Crystal & Symmetry & System & experiment & Theory & Remark & Computed minimum direct band gap [eV] \\
\hline
CaCO$_{3}$ & #2 & (001) facet, 18.7 Å slab & - & DFT-r2SCAN & - & 5.301 \\
BeHgS$_{2}$ & #31 & (010) facet, 22.9 Å slab & - & DFT (LDA) & - & 1.026 \\
KLiZnTe$_{2}$ & #12 & (100) facet, 18.0 Å slab & - & HSE12 & - & 2.673 \\
Bi$_{2}$Sb$_{3}$GaTe$_{9}$ & #8 & two-dimensional structure, layer count 2 & - & HSE06+D3(BJ) & - & 0.643 \\
KBrF$_{6}$ & #166 & (11$\bar{2}$0) facet, 11.5 Å slab & - & DFT-HSE06 & - & 5.155 \\
Cs2Ge3Te5 & C2/m & (010) surface, 4.3 Å film & - & DFT-PBEsol & - & 0.679 \\
NaHF2 & Pnnm & - & - & GW (G0W0 from r2SCAN) & - & 11.82 \\
Cd3ZnS3Te & R3m & (11-20) surface, 8.3 Å film & - & DFT-HSE06 & - & 2.687 \\
PbHg$_{4}$Se$_{5}$ & #44 & (100) facet, 6.6 Å slab & - & DFT (LDA) & - & 1.036 \\
MgCdZnTe$_{3}$ & - & (010) surface slab, ~9 Å thick, indexed on the ordered crystal's axes, outermost Te replaced by S & - & GAM & - & 1.546 \\
Be2ZnSe3 & Cc & - & - & GW (G0W0 from PBEsol) & - & 3.834 \\
ZrSSe & #10 & two-dimensional structure, layer count 4 & - & HSE06+D3 & - & 1.373 \\
ordered K$_{0.5}$Na$_{0.5}$C & #62 & - & - & DFT-PBEsol & - & 4.043 \\
Y2ScInN4 & Pmm2 & (110) surface, 8.4 Å film & - & HSEsol & - & 1.030 \\
In$_{2}$GaAs$_{2}$Sb & #119 & (100) facet, 6.4 Å slab & - & vdW-DF2 & doubtful: the gap is so narrow that the bands may be crossed or inverted & 0.170 \\
Sc2MoO6 & P42/mnm & (001) surface, 13.9 Å film & - & HISS & - & 3.708 \\
MoSTe & Imm2 & sheet, 1 layer & - & r2SCAN+rVV10 & - & 1.313 \\
RbBeI3 & C2/m & (001) surface, 12.0 Å film & - & HISS & - & 5.403 \\
InBSb$_{2}$ & #156 & (11$\bar{2}$0) facet, 6.1 Å slab & - & DFT-HSE06 & - & 0.713 \\
Cu$_{2}$SiSe$_{3}$ & #44 & - & - & HISS & doubtful & 0.897 \\
NaAg$_{2}$Cl$_{3}$ & #139 & (100) facet, 5.8 Å slab & - & HISS & - & 3.632 \\
CdInAsS & #160 & (11$\bar{2}$0) facet, 6.3 Å slab & - & HISS & - & 2.202 \\
LaInPo$_{2}$ & #38 & (010) facet, 8.9 Å slab & - & HISS+SOC & - & 0.951 \\
Pb5SSe2Te2 & C2/m & (010) surface, 6.6 Å film & - & DFT-HSE06 & - & 0.312 \\
CBiO$_{3}$ & #166 & - & - & HSE06+D3 & - & 2.732 \\
Mg$_{3}$BN$_{3}$ & #123 & (110) facet, 10.9 Å slab & - & BLYP & - & 0.944 \\
Tl$_{2}$HgSe$_{2}$ & #55 & (010) facet, 17.1 Å slab & - & HISS & - & 1.769 \\
MgS$_{2}$C$_{2}$O$_{6}$F$_{6}$ & #148 & - & - & rVV10 & - & 6.655 \\
TiSnS4 & Imma & (110) surface, 10.0 Å film & - & WC & - & 0.849 \\
GaAl$_{4}$PAs$_{4}$ & #8 & - & - & HISS & - & 2.413 \\
MgZn2O3 & P-3m1 & (11-20) surface, 6.0 Å film & MgZn2O3 (alloy, P63mc): band gap 3.99 eV (film, optical transmission) & r2SCAN+D3(BJ) & - & 1.148 \\
CsMgTlCl$_{6}$ & #149 & (11$\bar{2}$0) facet, 13.3 Å slab & - & DFT-r2SCAN & - & 2.158 \\